Task: estimate the DFT (r2SCAN) result for Be2AsBr in I-42d.
Answer: bulk elastic modulus 49 GPa

Task: estimate the DFT (r2SCAN) result for cubic double perovskite Ba₂CaMoO₆.
Answer: bulk elastic modulus 123 GPa

Q: What does DFT (r2SCAN) give for rhombohedral BaLaPt₅₀ in R3̄, no. 148?
A: The bulk elastic modulus is 227 GPa.

Q: What does DFT (r2SCAN) give for Ti3MoN4 in Cmmm?
A: The bulk elastic modulus is 312 GPa.

Task: estimate the DFT (r2SCAN) result for pyrite-type GeN2 in Pa-3.
Answer: bulk elastic modulus 274 GPa
As measured, it has a bulk modulus of 284 GPa.

Task: estimate the r2SCAN+U+rVV10 result for trigonal Mn₁₃Ge₂I₂₄ in P3̄1c, no. 163.
Answer: bulk elastic modulus 21 GPa

Q: What does DFT (r2SCAN) give for monoclinic TaPd₁₀Cu₄ in C2/m, no. 12?
A: The bulk elastic modulus is 184 GPa.

Q: What does r2SCAN+rVV10 give for cubic cesium oxide in Fd3̄m, no. 227?
A: The bulk elastic modulus is 14 GPa.

Task: estimate the r2SCAN+rVV10 result for trigonal CaZn₂As₂ in P3̄m1, no. 164.
Answer: bulk elastic modulus 68 GPa

Task: estimate the DFT (r2SCAN) result for monoclinic RuC₂O₂Cl₂ in C2/c, no. 15.
Answer: bulk elastic modulus 8 GPa

Q: What does DFT (r2SCAN) give for orthorhombic Ba₂CdHfO₅ in Pmma, no. 51?
A: The bulk elastic modulus is 115 GPa.

Q: What does DFT (r2SCAN) give for cubic LuIn₃ in Pm3̄m, no. 221?
A: The bulk elastic modulus is 62 GPa.

Task: estimate the DFT (r2SCAN) result for ScRhSe in F-43m.
Answer: bulk elastic modulus 125 GPa

Q: What does DFT (r2SCAN) give for Cs2PbZnO4 in Pc?
A: The bulk elastic modulus is 49 GPa.

Task: estimate the DFT (r2SCAN) result for orthorhombic FeIr₂ in Immm, no. 71.
Answer: bulk elastic modulus 279 GPa

Task: estimate the r2SCAN+rVV10 result for orthorhombic ordered InSb₀.₇₅P₀.₂₅ in Pmm2, no. 25.
Answer: bulk elastic modulus 50 GPa